DFT results

According to BEEF-vdW, CaCu₂Te₂ (No. 164) has a volume of 25.0 Å³ per atom.
At the MS0 level, CsCu₃SSe (No. 156) shows a volume of 28.5 Å³ per atom.
According to DFT-HSE06, Al₅N₄As (No. 119) has a volume of 12.2 Å³ per atom.
At the DFT-r2SCAN level, thortveitite-type Lu₂Si₂O₇ (+3% (100) biaxial strain) shows a volume of 13.0 Å³ per atom. When unstrained Lu2Si2O7 (C2/m) is measured, the volume is 12.51 Å³/atom (293 K, diffraction).
According to DFT-HSE06, Ca₂LaInO (No. 123) has a volume of 24.4 Å³ per atom.
According to DFT-r2SCAN, Ni₅Al (No. 65) (-1.5% [001] uniaxial strain) has a volume of 10.8 Å³ per atom.
According to MACE-MPA-0 (machine-learned potential), NiAs-type IrSn (No. 194) has a volume of 20.0 Å³ per atom. As measured, IrSn (P63/mmc) has a volume of 19.05 Å³/atom (diffraction).
At the HSE12 level, Ti₄AlC₂Se (No. 187) shows a volume of 13.4 Å³ per atom.
According to DFT-HSE06, Mg₂Zr₂Li (No. 139) (remark: doubtful: it relaxed to a cell whose proportions differ from the given one's by over 8%) has a volume of 20.9 Å³ per atom.
At the vdW-DF-C09 level, SO₂ (No. 4) (external pressure of 1.5 GPa) shows a volume of 13.7 Å³ per atom. As measured, SO2 (Aea2) at ambient pressure has a volume of 18.45 Å³/atom (143 K, diffraction).
According to SCAN+rVV10, tetragonal PtS (-1.6% (110) biaxial strain) has a volume of 18.0 Å³ per atom. Measurements on unstrained PtS (P42/mmc) find a volume of 18.36 Å³/atom (diffraction).
At the MACE-MPA-0 (machine-learned potential) level, K₂SeS (No. 186) (+1.5% (0001) biaxial strain) shows a volume of 34.6 Å³ per atom.
At the DFT-PBEsol level, SiN₂ (No. 205) (+2.4% (001) biaxial strain) shows a volume of 7.6 Å³ per atom.
At the DFT-HSE06 level, MnCo (No. 221) (remark: doubtful) shows a volume of 14.2 Å³ per atom.
At the HISS level, Ga2SbS (C2/m) shows a volume of 20.5 Å³ per atom.
At the PET-OMAD-S (machine-learned potential) level, Y₂C₃N₆ (No. 12) shows a volume of 12.5 Å³ per atom.